{"formula": "ZrTi3O8", "sg": "P1", "case": "+1% biaxial strain in the (001) plane", "xc": "GGA-PBEsol", "calculated bandgap energy [eV]": 2.3}
{"formula": "K2CoI4", "sg": "P21/m, No. 11", "case": "-0.8% biaxial strain in the (001) plane", "xc": "GGA-PBEsol", "calculated bandgap energy [eV]": 0.5}
{"formula": "stannite-type AZTS", "case": "-0.75% biaxial strain in the (110) plane", "xc": "GGA-PBE", "calculated bandgap energy [eV]": 0.2}
{"formula": "Ba3HfZr2O9", "sg": "Cmmm, No. 65", "case": "on the lattice of Ba3HfTi2O9", "xc": "PBEsol+U", "calculated bandgap energy [eV]": 3.3}
{"formula": "ordered Hf0.75Ti0.25O2", "sg": "P-4m2, No. 115", "xc": "GGA-PBE", "calculated bandgap energy [eV]": 2.4}
{"formula": "Hf3Nb3C4", "sg": "P3m1", "case": "at 16 GPa", "xc": "r²SCAN", "calculated bandgap energy [eV]": 0.0}
{"formula": "NbNO", "sg": "I41md, No. 109", "expt.": "NbNO (P21/c): band gap = 2.1 eV (film)", "xc": "rSCAN", "calculated bandgap energy [eV]": 1.4}
{"formula": "dilithium metasilicate (Li2SiO3)", "sg": "Cmc21, No. 36", "case": "-2.4% biaxial strain in the (001) plane", "xc": "DFT-LDA", "calculated bandgap energy [eV]": 5.5}
{"formula": "W2MoO9", "sg": "Cmmm, No. 65", "case": "+3.6% biaxial strain in the (001) plane", "xc": "HSE06@PBE", "calculated bandgap energy [eV]": 1.8}
{"formula": "SrPbTiSnO6", "sg": "R3m, No. 160", "case": "-0.75% uniaxial strain along [0001]", "xc": "GGA-PBE", "calculated bandgap energy [eV]": 2.8}
{"formula": "KNa7B4O10", "sg": "P1, No. 1", "xc": "HSE06@PBE", "calculated bandgap energy [eV]": 5.4}
{"formula": "Ba2ZrTiO6", "sg": "Fm-3m, No. 225", "case": "+3% uniaxial strain along [001], other dimensions held", "expt.": "unstrained Ba2ZrTiO6 (alloy, Pm-3m): band gap = 3.3 eV (diffuse reflectance)", "xc": "GGA-PBEsol", "calculated bandgap energy [eV]": 2.3}